Calculated properties

Within HSE06+D3(BJ), rhombohedral Nb2CSe2 in R-3m (initial space group C2/m) is found to have a ΔEf of -0.93 eV/atom. Within DFT-LDA, cubic BaTiO3 in Pm-3m (remark: doubtful) is found to have a hole eff. mass (directional harmonic avg.) of 1.112 m_0. Within GGA-PBEsol, cubic CdBaNaSb in F-43m is found to have a ΔEf of -0.53 eV/atom. Within HSE06 hybrid DFT, Hf2FeIr2CoGa2 in P-4m2 is found to have a DOS within ~0.2 eV of EF of 0.125 states/eV per atom, a degree of spin polarisation around EF of 92.66 %, a Voigt–Reuss–Hill shear modulus of 100.1 GPa, a VRH Young's modulus of 257.6 GPa, an elastic tensor component C11 of 348.7 GPa and an elastic tensor component C12 of 104.7 GPa. Within DFT-LDA, trigonal Ru3Mn8Nb in P3m1 is found to have a calculated band gap of 0.00 eV. tetragonal Cu2RuIr3 in P4mm was studied in r2SCAN meta-GGA, where its calculated band gap equals 0.00 eV. α-PbO in P4/nmm was studied in r2SCAN+rVV10, where its cell volume per atom equals 19.8 A^3/atom. As measured, it has a volume of 19.65 Å³/atom (30 K, diffraction). Within r2SCAN+D4, tetragonal Al4P3Bi in I-42m (remark: doubtful) is found to have a hole eff. mass (directional harmonic avg.) of 0.300 m_0. tetragonal CuPt5P in P4/mmm (ε_[100] = -2.4%, uniaxial) was studied in GGA-PBEsol, where its calculated band gap equals 0.00 eV. ZrSe2 in P4/nmm (on the lattice of PuSe2) was studied in DFT-LDA, where its DOS within ~0.2 eV of EF equals 0.562 states/eV per atom. LaLu5IrS2 in Amm2 was studied in r2SCAN meta-GGA, where its cell volume per atom equals 23.2 A^3/atom. Within GGA-PBEsol, LaPdGeN in P4/nmm is found to have a ΔEf of -1.01 eV/atom.